Q: What does r2SCAN, from the optical spectrum give for NbTiS4 (space group P2/m, monoclinic)?
A: The plasma energy of the free electrons is 3.29 eV.

Task: estimate the DFT-r2SCAN result for Th2SiAs (space group P4/mmm, tetragonal).
Answer: net magnetic moment 0.0 μB/atom

Task: estimate the r2SCAN+rVV10 result for Hg3Cs2S4 (space group Ibam, orthorhombic).
Answer: calculated least direct gap 2.27 eV
Experiment gives Hg3Cs2S4 (Ibam) a band gap of 2.8 eV.

Task: estimate the r2SCAN+rVV10 result for Tl9SbTe3S3 (space group P1, triclinic).
Answer: lowest optical vibration at Γ 23 cm⁻¹ and highest vibration at Γ, with the longitudinal shift 288 cm⁻¹

Q: What does a learned potential, at 300 K with vibrations, on a structure that the potential relaxed and DFT didn't give for IrScY2 (space group Pnma, orthorhombic)?
A: The volume at 300 K with vibrations by a learned potential is 25.02 Å³ per atom.

Q: What does DFT-r2SCAN give for CuY (space group Pm-3m, cubic)?
A: The volume is 21 Å³/atom.

Q: What does DFT-HSE06 give for Cu4SBr2 (space group P21, monoclinic)?
A: The calculated least direct gap is 2.09 eV.

Q: What does r2SCAN, for the best-conducting or the mean polarisation give for ZnPd2Li3Si2 (space group R3m, rhombohedral)?
A: The energy of the lowest plasmon for the best-conducting or the mean polarisation is 2.41 eV.

Q: What does DFT-r2SCAN give for LaNi2H6 (space group P6/mmm)?
A: The highest vibration at Γ, without the longitudinal shift is 1471 cm⁻¹, the lowest optical vibration is 130 cm⁻¹ and the frequency of H in step with its own copies is 1157 cm⁻¹.

Q: What does r2SCAN+rVV10 give for CuLaTeS (space group P21/c, monoclinic)?
A: The density is 6.44 g/cm³, the energy above competing phases is -27 meV/atom and the cohesive energy is 5.00 eV/atom.

Task: estimate the DFT-r2SCAN result for Rb2GeIBr3 (space group Cm, monoclinic).
Answer: static dielectric constant 16

Q: What does DFT-r2SCAN give for Bi2Mg2Ba (space group P-3m1, trigonal)?
A: The formation energy is -0.8 eV/atom.